r²SCAN-L predicts that Sc3Se2S (space group Cmcm) has a formation enthalpy of -1.79 eV atom⁻¹.
OFR2 predicts that SrGaSi (space group I41md) (remark: doubtful: it includes the strain energy of another functional's geometry) has a formation enthalpy of -0.49 eV atom⁻¹.
DFT-PBEsol predicts that AgZnZrHf (space group No. 99) has a formation enthalpy of -0.14 eV atom⁻¹.
AM05 gives GaAg3Ba2 (space group No. 25) a formation enthalpy of -0.26 eV atom⁻¹.
PET-OMat-S (machine-learned potential) gives AlZn2AuTe4 (space group No. 121) a formation enthalpy of -0.39 eV atom⁻¹.
DFT (LDA) gives CoZr2 (space group No. 140) a formation enthalpy of -0.33 eV atom⁻¹. In the lab, CoZr2 (I4/mcm) shows a formation enthalpy of -79.3 kJ/mol (by direct synthesis calorimetry).
DFT (LDA) gives TaLiNa2S4 (space group No. 111) a formation enthalpy of -1.15 eV atom⁻¹.
DFT-PBEsol predicts that Ta2ZrHfSi2 (space group No. 42) has a formation enthalpy of -0.71 eV atom⁻¹.
DFT (r2SCAN) gives CuNiTi (space group No. 107) a formation enthalpy of -0.32 eV atom⁻¹.
r²SCAN-L predicts that Ru2MnV (space group No. 123) (remark: doubtful: it includes the strain energy of another functional's geometry) has a formation enthalpy of -0.23 eV atom⁻¹.
PET-OMAD-S (machine-learned potential) predicts that SnMg2Te3 (space group No. 71) has a formation enthalpy of -0.64 eV atom⁻¹.
DFT (LDA) predicts that TaGe (space group No. 187) has a formation enthalpy of -0.20 eV atom⁻¹.
DFT-PBEsol gives Cd3SSe2 (space group No. 71) a formation enthalpy of -0.50 eV atom⁻¹.
DFT (r2SCAN) predicts that PbSrAg4O4 (space group No. 5) has a formation enthalpy of -0.96 eV atom⁻¹.
DFT (LDA) predicts that pyrite-type PdAs2 has a formation enthalpy of -0.37 eV atom⁻¹.
DFT (r2SCAN) gives Ga5N4P (space group No. 44) a formation enthalpy of -0.48 eV atom⁻¹.
WC predicts that Ca8BaAs6 (space group No. 148) (remark: doubtful: it includes the strain energy of another functional's geometry) has a formation enthalpy of -1.15 eV atom⁻¹.
DFT (r2SCAN) predicts that LiAg2AsSe4 (space group No. 82) has a formation enthalpy of -0.35 eV atom⁻¹.
rMS-RPBEl predicts that In2Co2Ge (space group No. 164) has a formation enthalpy of -0.05 eV atom⁻¹.
DFT (LDA) gives Ga2Zr (space group No. 191) a formation enthalpy of -0.58 eV atom⁻¹.
hybrid DFT (HSE06) predicts that SrAuGa3 (space group I4mm) has a formation enthalpy of -0.55 eV atom⁻¹.
r²SCAN+rVV10 gives SnGe2Sb2Te6 (space group No. 160) a formation enthalpy of -0.10 eV atom⁻¹.
DFT (r2SCAN) predicts that BeLi2SiSe4 (space group No. 82) has a formation enthalpy of -1.00 eV atom⁻¹.
DFT (r2SCAN) gives NbPSe (space group No. 71) a formation enthalpy of -0.83 eV atom⁻¹.